First-principles data

* tetragonal CsPb₂Cl₅: r²SCAN+rVV10 calculated band gap 4.2 eV; vs measured: optical gap 4.46 eV (powder, diffuse reflectance onset)
* Rb₅Hf₂Cl₁₃ (C2/m): r2SCAN calculated band gap 3.5 eV
* CsCuTiSe₃ (Cmc2₁), start: r²SCAN: GW (G0W0@r²SCAN) calculated band gap 1.0 eV
* CaMgP₂Se₆ (R3): GW (G0W0@r²SCAN) calculated band gap 3.7 eV
* Li2Si3B2O10 (C2): PBE0 calculated band gap 8.9 eV
* CsHfReO₆ (Imma): r2SCAN calculated band gap 1.7 eV
* NaBe₄TaO₇ (F-43m): HSE06 calculated band gap 5.8 eV
* LaF₃ (lanthanum fluoride) (P-3c1): HSE06 calculated band gap 9.8 eV; vs measured: band gap 10.0 eV (approximate value)